Calculated properties

We ran rev-vdW-DF2 on monoclinic GaPdCa [P2$_1$/c] ((100)-plane biaxial strain: +3%) and found that its theoretical band gap E$_g$ is 0.00 eV.

When orthorhombic MoNiO$_4$ [Cmcm] (UUDD spin arrangement) is calculated with rVV10+U, the maximum spin magnetic moment on a single atom is 1.818 μ_B and the energy relative to the FM-initialized state is -1.694 meV per Ni atom. In the lab, MoNiO4 (C2/m) shows an ordered moment of 1.62 μB (for Ni, 1.5 K, neutron powder diffraction).

When trigonal HfSn$_3$S$_3$Se$_5$ [P3m1] is calculated with r2SCAN+rVV10, the electron effective mass is 0.52 m0.

When orthorhombic ZrHf$_5$C$_2$P$_2$ [Amm2] ((100)-plane biaxial strain: +1.5%) is calculated with r2SCAN, the DOS near E$_F$ (about ±0.2 eV) is 0.353 states/eV per atom, the total energy per atom referenced to zero strain is 7.342 meV/atom and the mean biaxial stress (tension positive) is 4.731 GPa.

When orthorhombic Si$_2$CN$_4$ [Aea2] (under uniaxial strain of -1% in the [010] direction) is calculated with WC, the electron effective mass is 0.95 m0.

When trigonal In$_2$Sn$_2$Te$_5$ [P3m1] (36% unlike-species pairs, P3m1 ordering) is calculated with r2SCAN+rVV10, the V/N is 31.7 Å³ per atom.

When monoclinic VBaAs$_2$O$_8$ [C2/m] ((001)-plane biaxial strain: -0.5%) is calculated with HSE06, the net magnetic moment μ is 0.08 μB per atom.

We ran CAM-B3LYP on orthorhombic ordered Si$_{0.5}$Ge$_{0.5}$S$_2$ [P222$_1$] and found that its theoretical band gap E$_g$ is 6.81 eV.